Calculated properties

In the lab, Cu2FeSnS4 (P-42m) shows a = 5.414, c = 5.414 Å (diffraction). DFT-PBEsol gives Cu2FeSnS4 (copper iron tin sulfide) in P-42m, #111 a lattice constant a of 5.379 Å and a lattice constant c of 5.275 Å. DFT (r2SCAN) gives Tl2MgSiTeSe3 in Cm, #8 a mean electron mass of 0.34 electron masses. DFT (r2SCAN) predicts that a neutral Ni vacancy (VNi) in Sn2NiCa2 in C2/m, #12 (30 atoms per supercell) has a mean outward shift of the defect site's first shell of neighbours of 0.092 Å and a largest shift of a host atom of 0.116 Å. HSE12 gives Pt3RhSr2Si4 in P-4m2, #115 a density of states within about 0.4 eV of the Fermi level of 0.321 states/eV per atom. rVV10 gives an Au dopant on a Nb site (AuNb) in 1T-niobium disulphide (1 in every 9 substituted) a density of states within about 0.4 eV of the Fermi level of 0.540 states/eV per atom. vdW-DF2 gives Ta2SrNaO6 in Cmmm, #65 a density of states within about 0.4 eV of the Fermi level of 0.180 states/eV per atom. GLLB-SC predicts that Ga2MgS2Te2 in P1, #1 has a hole mass (harmonic mean over directions) of 1.000 m_e. DFT-PBEsol gives the ordered Mg0.5Hg0.25Zn0.25Se(100) surface in I-42m, #121 (11.9 Å thick film) an ionization potential of 5.69 eV. MS1 predicts that the Ni2LaSi2(100) surface in P4/nmm, #129 (8.1 Å thick film) has a density of states within about 0.2 eV of the Fermi level of 0.404 states/eV per atom. DFT-PBEsol gives HgPbSn3Se5 in Cm, #8 an energy of formation of -0.39 eV per atom. DFT (r2SCAN) predicts that Bi substituting for Zr in Al4Zr2C5 in R-3m (1 in 6) has a substitution energy of 7.32 eV. hybrid DFT (HSE06) gives the ZnSrBaP2(010) surface in Cmc2_1, #36 (8.3 Å thick film) a calculated band gap of 1.23 eV. hybrid DFT (HSE06) gives CuAuSr2 in P2_1/m, #11 a density of states within about 0.2 eV of the Fermi level of 0.481 states/eV per atom. DFT (r2SCAN) gives a Ge dopant on a Sb site (GeSb) in Mn2SrSb2 in P-3m1, #164 (1 in every 12 substituted) (remark: doubtful) a net spin moment of the cell of 0.111 μB and a largest spin moment on one atom of 4.365 μB. WC predicts that a Re dopant on a Ru site (ReRu) in B2 ruthenium aluminide in Pm-3m, #221 (1 in every 16 substituted) has a density of states within about 0.4 eV of the Fermi level of 0.724 states/eV per atom. GFN1-xTB (tight binding) gives a Ta dopant on a Ti site (TaTi) in a sheet of TiS2 (titanium(IV) sulfide) (with 11.1% tantalum) a density of states within about 0.4 eV of the Fermi level of 1.464 states/eV per atom.